Computed values

Crystal  Symmetry  Theory  Result  expt.
Ag2MnAuCl8  P-1  r²SCAN+U  hole mass (at 5° from c) 1.1 m_e; hole mass (at 6° from [1−10]) 2.3 m_e; hole mass (at 10° from [110]) 12 m_e  -
C₆H₉N₇O₃  P1̄  r²SCAN+rVV10  hole mass (at 12° from a) 1.8 m_e; hole mass (at 12° from the normal to the ac plane) 5.9 m_e; hole mass (at 3° from the normal to the ab plane) 42 m_e  -
delafossite cuprous aluminate  R3̄m  r2SCAN meta-GGA  hole mass (in the ab plane) 1.9 m_e; hole mass (along c) 5.6 m_e  hole mass 0.9 m_e (delafossite 3R, single crystal, in the basal plane, 300 K, ARPES)
Rb₃KCaCl₆  R3̄c  r²SCAN+rVV10  hole mass (in the ab plane) 17 m_e; hole mass (along c) 20 m_e  -